Calculated properties

When rutile (TiO<sub>2</sub>) (gap: HSE06, wavelength: 589, thickness: 500) is calculated with r2SCAN+rVV10 with independent particles and HSE06's gap, at 589 nm, the refractive index at 589 nm (for photon energies below the direct gap) is 2.57 and the Δn at 589 nm (for hν < direct E<sub>g</sub>) is 0.193. We ran r2SCAN meta-GGA on tetragonal AgCu<sub>2</sub>S<sub>2</sub> (#113) and found that its lowest plasma energy E<sub>p</sub> over electric-field directions is 1.93 eV, its solar absorptance of a flat surface is 67 %, its light transmittance τ<sub>v</sub> of a layer of thickness 200 nm under daylight illumination is 9 %, its reflectivity at 633 nm is 12 %, its LSPR quality factor −ε′/ε″ (λ = 633 nm) is 0.00 and its reflectance difference between polarizations at 633 nm is 2 points. We ran HSE06 hybrid DFT on alumotantite (AlTaO<sub>4</sub>) and found that its average volume per atom is 10.0 Å³/atom. In experiments on it, the volume is 10.06 Å³/atom (diffraction). When PaPtP (P-6m2) is calculated with DFT (PBE), the formation energy per atom is -1.16 eV per atom. We ran r2SCAN meta-GGA on orthorhombic NaHSe (#31) and found that its average volume per atom is 19.5 Å³/atom. We ran r2SCAN meta-GGA on CsLi2(OH)3 (P21/m) and found that its average volume per atom is 11.3 Å³/atom. We ran r2SCAN meta-GGA on V3Sn (Pm-3n) and found that its average volume per atom is 15.9 Å³/atom. When V3Sn (Pm-3n) is measured, the volume is 15.39 Å³/atom (diffraction). We ran r2SCAN meta-GGA on orthorhombic Na<sub>2</sub>CuAs (#63) and found that its formation energy per atom is -0.47 eV per atom. We ran r2SCAN+rVV10 on orthorhombic BaSnS<sub>2</sub> (#31) and found that its formation energy per atom is -1.43 eV per atom. When rhombohedral Bi<sub>2</sub>SeBr (#166) is calculated with r2SCAN+rVV10, the formation energy per atom is -0.45 eV per atom. We ran r2SCAN meta-GGA on CaPtZn2Ge (I4mm) and found that its solar absorptance of a flat surface is 40 %, its LSPR quality factor −ε′/ε″ (λ = 633 nm) is 0.19, its reflectivity at 633 nm is 56 %, its light transmittance τ<sub>v</sub> of a layer of thickness 10 nm under daylight illumination is 25 % and its reflectance difference between polarizations at 633 nm is 18 points. We ran r2SCAN meta-GGA on CsTa(BO3)2 (R-3m, No. 166) and found that its formation energy per atom is -2.77 eV per atom. We ran HSE06 hybrid DFT on monoclinic W<sub>2</sub>MoS<sub>6</sub> (#8) and found that its calculated E<sub>g</sub>^dir is 1.52 eV. When rhombohedral RhSn<sub>3</sub>PO<sub>4</sub> (#146) is calculated with r2SCAN+rVV10, the ΔE<sub>Q</sub>(¹¹⁹Sn) is 5.20 mm/s. When monoclinic Ba(N<sub>3</sub>)Cl (#11) is calculated with HSE06 hybrid DFT, the static dielectric constant κ is 8.4. When rhombohedral Cr<sub>2</sub>S<sub>3</sub> is calculated with r2SCAN+rVV10 (remark: the magnetic order is undecided), the max. atomic moment is 2.63 μB, the μ_0M_s is 0.00 T and the E(lowest non-FM order) − E(FM) is -29.2 meV per magnetic atom. When it is measured, the ordered moment is 1.82 μB (β, for Cr, 4.2 K, Cr III site). When NiGe2Se4 (P2/m) is calculated with r2SCAN+rVV10 (remark: without LO-TO splitting), the highest-frequency Γ mode without LO–TO splitting is 321 cm-1. We ran r2SCAN+rVV10 on orthorhombic Cs<sub>2</sub>PdSe<sub>2</sub> (#72) and found that its density ρ is 5.06 g cm⁻³, its decomposition energy ΔE<sub>d</sub> (compound minus competing phases) is 219 meV atom⁻¹, its cohesive energy per atom is 3.14 eV per atom and its electronic DOS g(E<sub>F</sub>) is 0.45 per eV per atom. We ran HSE06 hybrid DFT on orthorhombic CuHgSBr (#31) and found that its calculated band gap E<sub>g</sub> is 0.33 eV. We ran r2SCAN+rVV10 on monoclinic CuHfTaS<sub>5</sub> (#11) and found that its m*<sub>DOS</sub>,e is 1.23 m0, its electron effective mass in the lightest direction is 0.21 m0, its energy separation to the next conduction band at the CBM is 0.10 eV, its hole DOS mass is 2.03 m0, its smallest principal effective mass of holes is 0.50 m0 and its highest hole effective mass in any crystal direction is 45.12 m0. When hexagonal AcCl<sub>3</sub> (#176) is calculated with r2SCAN meta-GGA, the total magnetic moment per atom is 0.00 Bohr magnetons per atom. When rhombohedral Ca<sub>2</sub>Pt<sub>3</sub>Ge (#166) is calculated with r2SCAN meta-GGA, the density ρ is 11.08 g cm⁻³, the decomposition energy ΔE<sub>d</sub> (compound minus competing phases) is 5 meV atom⁻¹, the cohesive energy per atom is 5.18 eV per atom and the electronic DOS g(E<sub>F</sub>) is 0.474 per eV per atom. When monoclinic Li<sub>2</sub>NH (#11) is calculated with r2SCAN meta-GGA, the average volume per atom is 8.0 Å³/atom. When rhombohedral BiInSe<sub>3</sub> (#160) is calculated with r2SCAN meta-GGA, the total magnetic moment per atom is 0.00 Bohr magnetons per atom.